Calculated properties

Crystal, Space group, System, Method, Computed bandgap [eV], expt.
SnSSe, "C2/m, #12", "two-dimensional crystal, N = 2 layers", r2SCAN, 1.13, "SnSSe (alloy, P-3m1): band gap = 1.59 eV (nanostructure, diffuse reflectance)"
SnHfO3, -, two-dimensional crystal, PBEsol, 3.48, -